In2 Pd8 Te1 (P4/mmm, no. 123), (001) facet by r²SCAN -> work function 5.0 eV
Y3ZrN4 (R-3m), (01-15) surface by r²SCAN -> work function 2.2 eV
Nb4 Ru1 (C2/m, no. 12), (010) facet by r²SCAN -> work function 4.4 eV
Ca3 In4 Sn1 (Cmcm, no. 63), (010) facet by r²SCAN+rVV10 -> work function 3.3 eV
MnFeB (C2/m), (011) surface by r²SCAN -> work function 4.8 eV
MnFe8 (R-3), (5-4-13) surface by r²SCAN -> work function 4.1 eV
TaGa2 (Cmcm), (151) surface by r²SCAN -> work function 4.3 eV
Rh3CuAl2 (P-3m1), (11-20) surface by r²SCAN -> work function 4.8 eV
Ir8 Ta1 (I4/mmm, no. 139), (110) facet by r²SCAN -> work function 5.2 eV
Hf5ZnSnSb2 (Cmcm), (312) surface by r²SCAN -> work function 4.0 eV
Zr2Si (I4/mcm), (332) surface by r²SCAN -> work function 3.9 eV
As4 S1 Tb5 (I4/m, no. 87), (001) facet by r²SCAN -> work function 3.4 eV
dicalcium nitride (R-3m, no. 166), (01-18) facet by r²SCAN+rVV10 -> work function 2.6 eV; vs experiment: Ca2N (R-3m): work function 2.6 eV (photoemission)
Mo4 Nb1 (R-3m, no. 166), (11-20) facet by r²SCAN -> work function 4.5 eV
P1 Zr3 (P4₂/n, no. 86), (411) facet by r²SCAN -> work function 3.7 eV
Ru1 Ta4 (I4/m, no. 87), (310) facet by r²SCAN -> work function 4.7 eV